First-principles data

(cyclopentadienyl)tris(dimethylamido)hafnium adsorbed on a full inhibitor layer of benzotriazole (bound by benzotriazole + NH2* → C6H4N3* + NH3; 3.4 per nm²), less one molecule per cell, on amorphous Si3N4 with 4.3 NH2 and 4.3 NH per nm² (1.16 nm² cell) was studied in optB88-vdW//r²SCAN+rVV10 (remark: not checked against measurements; one patch of a glass that a learned potential made; the slab has a lower form), where its molecular adsorption energy (negative if bound) equals -1.24 eV.
Al-site P (P_Al) in B3 AlSb (neutral, 1e20 defects/cm³, 300 K, relaxation-time approximation) was studied in r²SCAN + T-matrix and Boltzmann transport (remark: this method missed its lab check), where its vibrational frequency below which modes carry 50% of the phonon heat flux equals 2.0 THz and its phonon mean-free-path threshold below which 50% of heat conduction occurs equals 130 nm.
Within harmonic transition-state theory on rev-vdW-DF2, oxygen atom transfer from adsorbed MoO((CH3)3CN) to the Mo(111) surface leaving adsorbed Mo((CH3)3CN) (remark: this method missed its lab check on barriers) is found to have a log10 of the forward rate coefficient in s⁻¹ at 200 °C of 0.4, a log10 of the forward rate coefficient in s⁻¹ at 300 °C of 2.6, a log10 of the forward rate coefficient in s⁻¹ at 400 °C of 4.2 and a base-10 logarithm of the per-site reverse rate constant in s⁻¹ at 300 °C and unit coverages of 8.0.
An In atom (bonded to 6 O; to 5 O without the defect; 2.81 Å from the defect) at interstitial H (charge +1; as a hydroxyl; nearest metals Zn at 2.5 Å, Ga at 2.5 Å, In at 2.6 Å, In at 2.8 Å and In at 2.9 Å) in amorphous In-Ga-Zn-O (In:Ga:Zn = 3:1:2) was studied in DFT (r2SCAN) (remark: not checked against measurements; a learned potential made the glass; without the cell's charged background, about 0.2 eV higher per unit of positive charge; with the core hole its sign may differ), where its initial-state In 1s binding energy relative to the average for indium in the defect-free film equals -0.09 eV and its defect-induced initial-state shift in the In 1s binding energy of the same atom equals 0.10 eV.
Ca on Si's site in 4H-SiC (space group P63mc) (in its lowest form at each charge) was studied in hybrid DFT (HSE06) (remark: not checked against measurements), where its trace of the relaxation volume tensor for q = -1, E_F at the VBM equals 14.0 Å³, its defect relaxation volume in charge state -1 at E_F = E_CBM equals 13.6 Å³, its ∂E^f/∂ε_biax, (001) plane, tensile ε > 0, q = -1, E_F = VBM equals -377 meV/%, its strain derivative of the defect formation energy for uniaxial stress along [100] (tensile strain positive), charge state -1, E_F at the VBM, minimum over defect orientations equals -152 meV/% and its max ∂E_form/∂ε for [100] uniaxial stress, tension positive, maximum taken over orientations, charge state q = -1, ε_F = VBM equals -148 meV/%.
The reaction Ru(tmm)(CO)3 → Ru(tmm)(CO)2* + CO* (Ru(tmm)(CO)3 = tricarbonyl(trimethylenemethane)ruthenium) at a full inhibitor layer of butanethiol (bound by BuSH → C4H9* + S* + ½ H2; 2.7 per nm²) on W(110) (clean surface) (1.48 nm² cell) was studied in r²SCAN+rVV10 (remark: the inhibitors move aside, over an unknown barrier), where its interatomic distance between the reacting ruthenium and carbon atoms at the transition state equals 2.73 Å and its interatomic distance between the reacting carbon and tungsten atoms at the transition state equals 2.04 Å.
Measurements on AuGa (Pnma) find a = 6.267, b = 3.421, c = 6.397 Å (diffraction, on the paper's own axes). Within DFT (r2SCAN), AuGa (space group Pnma) (axes b < a < c) is found to have an a-axis lattice constant of 6.165 Å, a unit-cell parameter b of 3.622 Å and a c of 6.352 Å.
H_i in amorphous InGaZnO4 with a low mass density of 5.24 g/cm³ (168-atom sample no. 1) was studied in DD-PBE0 + transition-state theory with r²SCAN prefactors (remark: a learned potential made the glass; the activation energy is too high, to judge by measurements), where its log10 of the defect diffusion coefficient in cm²/s for charge state +1 at 100 °C equals -17.0, its log10 of the defect diffusion coefficient in cm²/s for charge state +1 at 200 °C equals -13.6, its log10 of the defect diffusion coefficient in cm²/s for charge state +1 at 300 °C equals -11.3 and its log10 of the defect diffusion coefficient in cm²/s for charge state +1 at 400 °C equals -9.8.